[r2SCAN+rVV10] TeO₂ (tellurium dioxide) in #11, NM calculation: energy of formation = -1.02 eV per atom [experimental value: TeO2 (P43212): formation enthalpy -322.7 kJ/mol (298.15 K)]
[HSE06] Zn₂Ge₄(NH₃)₄(CH₃)₄SeS₇ in #1: energy of formation = -0.38 eV per atom
[r2SCAN+rVV10] Co2Sb2Se5 in Pmn21: energy of formation = -0.29 eV per atom
[PBEsol] Ta₂MoFe₆ in #166: energy of formation = -0.18 eV per atom
[r2SCAN] InAlO₃ in #12: energy of formation = -2.54 eV per atom
[r2SCAN] WReC in P63mc: energy of formation = 0.01 eV per atom
[r2SCAN] TiMn₂Rh in #123: energy of formation = -0.43 eV per atom
[r2SCAN+U] VB2O4 in C2/c: energy of formation = -2.55 eV per atom
[r2SCAN] Zn₄Ge₅As₆Te in #216: energy of formation = -0.20 eV per atom
[r2SCAN] CaY₄ON₄ in #87: energy of formation = -2.17 eV per atom
[r2SCAN] Fe₂SiO₄ (ferrous orthosilicate) in #70: energy of formation = -1.95 eV per atom [experimental value: Fe2SiO4 (fayalite, Pnma): formation enthalpy -1479.3 kJ/mol (298 K)]
[r2SCAN+rVV10] ZrO(NO₃)₂ (zirconium oxynitrate) in #148: energy of formation = -1.26 eV per atom
[r2SCAN+rVV10] Ag₂ZnPtS₄ in #13: energy of formation = -0.32 eV per atom
[r2SCAN] LaMnCuGe2 in I-4m2: energy of formation = -0.61 eV per atom
[r2SCAN+rVV10] YRuVO₆ in #7: energy of formation = -2.57 eV per atom
[r2SCAN+U] BaNi₂HfO₆ in #12: energy of formation = -2.32 eV per atom
[r2SCAN] Ta7B2 in Pmc21, no spin: energy of formation = -0.37 eV per atom
[r2SCAN] Si2O3Se in Ima2: energy of formation = -2.34 eV per atom
[r2SCAN] VNi₂Bi in #194: energy of formation = 0.18 eV per atom
[r2SCAN+rVV10] ordered Hg₀.₅Zn₀.₅Se in #160: energy of formation = -0.50 eV per atom
[r2SCAN+U+rVV10] CoSnF₄ in #2: energy of formation = -2.31 eV per atom
[r2SCAN+rVV10] BBi in P-1: energy of formation = 0.06 eV per atom
[r2SCAN] Bi2O3 in Fdd2: energy of formation = -1.09 eV per atom [experimental value: Bi2O3 (monoclinic, P21/c): formation enthalpy -574 kJ/mol (298 K)]
[r2SCAN+rVV10] CrFe3As3 in C2/m: energy of formation = -0.13 eV per atom